First-principles data

According to DFT-PBEsol, a neutral vacancy on the Si sublattice (site 3 of 7) in GeSi11 (space group R3) (48 atoms per supercell) has a calculated HOMO-LUMO gap of 0.000 eV. According to r²SCAN-L, AlAu5 (space group P-62m) (remark: doubtful: it includes the strain energy of another functional's geometry) has an enthalpy of formation of -0.08 eV/atom. At the hybrid DFT (HSE06) level, NiFeHf6 (space group I4/mmm) shows a near-Fermi-level density of states (DOS, window half-width ≈ 0.2 eV) of 0.752 states/eV per atom. At the DFT (r2SCAN) level, the (10-11) surface plane of Pd3S2 (space group R32) (thickness t = 4.4 Å) shows a calculated E_gap of 0.00 eV. According to DFT-PBEsol, the (110) surface plane of GaCuGe (space group F-43m) (thickness t = 6.1 Å) has a workfunction of 4.64 eV. At the PET-OMAD-S (machine-learned potential) level, neutral interstitial H in Ga3InP2As2 (space group P-4m2) (relative to the pure elements, supercell of 32 atoms) shows a defect formation energy of 0.81 eV. At the EV93 level, Ga substituting for B in Ba3Pt7B2 (space group C2/m) (1 in 6) shows a near-Fermi-level density of states (DOS, window half-width ≈ 0.4 eV) of 0.296 states/eV per atom. According to MACE-MPA-0 (machine-learned potential), the (100) surface of Fe3Pt4Ni2 (space group C2/m) (7.8 Å film) has a surface formation energy of 2.09 J m-2. At the HSE03 level, the (100) surface plane of Ni7Pd3 (space group C2/m) (thickness t = 12.7 Å) shows a calculated E_gap of 0.00 eV. According to DFT (r2SCAN), the (001) surface of Hf2Ta2C3 (space group C2/m) (15.9 Å film) has a nearest-neighbor distance averaged over all atoms of 2.162 angstrom, a z_max − z_min of the slab's atomic positions of 14.19 angstrom and a separation of the closest pair of atoms of 2.015 angstrom. At the DFT-PBEsol level, a Sc atom occupying a Hf lattice site in hafnium disilicide (HfSi2) (space group C2/c) (1 out of 10) shows a substitution energy of -0.15 eV. According to DFT-PBEsol, a Sn atom occupying a Sb lattice site in Ga2Zr5Sb (space group Fmmm) (1 out of 4) has a substitution energy of 0.66 eV. According to DFT-PBEsol, a neutral vacancy on the Y sublattice (next to 3 Hf, 12 Ni and 1 Y) in Ni8HfY3 (space group R3m) (relative to the pure elements, supercell of 36 atoms) has a defect formation energy of 0.74 eV. At the DFT (r2SCAN) level, a Sn atom occupying a Ga lattice site in GaZnCu2Y4 (space group R-3m) (1 out of 4) shows a substitution energy of -0.24 eV. At the DFT (r2SCAN) level, the (110) surface of Sc2CoGa (space group Fm-3m) (6.8 Å film) (remark: not the ground state; doubtful: it includes the strain energy of another functional's geometry) shows a surface formation energy of 1.56 J m-2. According to DFT (LDA), tantalum monoarsenide (TaAs) (space group P63/mmc) (remark: doubtful: it includes the strain energy of another functional's geometry) has an enthalpy of formation of -0.53 eV/atom. At the r²SCAN+rVV10 level, a Pt atom occupying an Au lattice site (next to 4 Al, 1 Au and 5 Mn) in AlAu3Mn2 (space group P4mm) (1 out of 12) (remark: doubtful: it includes the strain energy of another functional's geometry) shows a substitution energy of -1.13 eV. At the DFT (r2SCAN) level, the (001) surface plane of ZrCu2Te3 (space group C2/m) (thickness t = 7.1 Å) shows a nearest-neighbor distance averaged over all atoms of 2.571 angstrom, a z_max − z_min of the slab's atomic positions of 5.452 angstrom and a separation of the closest pair of atoms of 2.535 angstrom. At the hybrid DFT (HSE06) level, a Hf atom occupying a Ta lattice site (11-fold site) in RuTaB (space group Pmma) (1 out of 12) (remark: doubtful: the cell isn't fully relaxed) shows a substitution energy of -0.99 eV. According to r²SCAN+rVV10, a Bi atom occupying a Si lattice site (site 2 of 2) in coesite (silicon(IV) oxide) (1 out of 8) has a total magnetization of the cell of 1 μB and a largest local spin magnetic moment μ_spin of 0.236 μB. According to hybrid DFT (HSE06), the (100) surface plane of barium chromate(VI) (BaCrO4) (space group Cmcm) (thickness t = 7.7 Å) has an ionization potential (IP) of 8.16 eV. At the DFT (r2SCAN) level, Ni substituting for Mn (next to 2 Ir and 10 Mn) in Mn5Ir (space group P-62m) (1 in 30) shows a lattice constant a of 4.379 angstrom, a lattice constant c of 3.997 angstrom, a mean dopant-site bond length (CN = 12) of 2.507 angstrom and a volumetric strain based on volume per atom of -0.018 %. At the v2-sregTM level, the (0001) surface plane of SnAg3 (space group P63/mmc) (thickness t = 9.5 Å) shows a near-Fermi-level density of states (DOS, window half-width ≈ 0.2 eV) of 0.266 states/eV per atom. According to HSE12s, the (100) surface plane of Bi2Se2Te (space group Immm) (thickness t = 12.7 Å) has a calculated E_g^dir of 1.436 eV. When bulk Bi2Se2Te (alloy, R-3m) is measured, the band gap is 0.25 eV (ARPES at 10-80 K). According to PET-MAD-S 1.6 (machine-learned potential), the (100) surface plane of CuLa3 (space group Imm2) (thickness t = 5.4 Å) has a surface formation energy of 0.89 J m-2. At the rev-vdW-DF2 level, Sn3TaTe6Se2 (space group Pm) shows an optical constant k at λ = 589 nm of 2.311, an index of refraction n for 193 nm light of 1.139 and an optical constant k at λ = 193 nm of 1.933. At the r²SCAN+D3(BJ) level, a Nb atom occupying a W lattice site (site 3 of 3) in ReW3Se8 (space group Pmm2) (1 out of 6) shows a substitution energy of -1.50 eV. According to DFT-PBEsol, the (001) surface plane of VAl2O5 (space group Cmcm) (thickness t = 9.6 Å) has a largest local spin magnetic moment μ_spin of 0.748 μB. At the HSE06+D3(BJ) level, P substituting for S (site 6 of 6) in HfTiS3Se (space group Cm) (1 in 18) (remark: doubtful: it includes the strain energy of another functional's geometry) shows a substitution energy of 2.75 eV. According to SCAN+rVV10, Zn4Ag (space group I4/m) has a near-Fermi-level density of states (DOS, window half-width ≈ 0.2 eV) of 0.262 states/eV per atom. According to hybrid DFT (HSE06), a Cu atom occupying a Ca lattice site in tricalcium uranate (Ca3UO6) (space group R-3) (1 out of 12) has a calculated HOMO-LUMO gap of 3.472 eV, a total magnetization of the cell of 1 μB and a largest local spin magnetic moment μ_spin of 0.711 μB. At the DFT-PBEsol level, a slab cut parallel to the (001) plane of In2Hf (≈13 Å thick, In → Ga substitution at the outermost In sites) shows a nearest-neighbor distance averaged over all atoms of 2.998 angstrom, a z_max − z_min of the atomic positions of 11.44 angstrom and a d_NN between a substituted site and the rest of the film of 3.101 angstrom.